DFT results

CuGaO2 [Cmc21], +1.6% uniaxial strain along [001] | r²SCAN (remark: doubtful) | density of states within about 0.2 eV of the Fermi level: 0.124 states/eV per atom
D023 Al3Zr [I4/mmm] | r²SCAN | density of states within about 0.2 eV of the Fermi level: 0.253 states/eV per atom | melting point: 1930 K [measured: melting point = 1853 K]
CuO3Si [Pmn21], at a pressure of 2 GPa | PBE+D3(BJ) | density of states within about 0.2 eV of the Fermi level: 0.327 states/eV per atom
TiCuAl [I4mm], on the lattice of NiCuAl | LDA | density of states within about 0.2 eV of the Fermi level: 0.649 states/eV per atom | mean Fermi velocity: 3.024 10⁵ m/s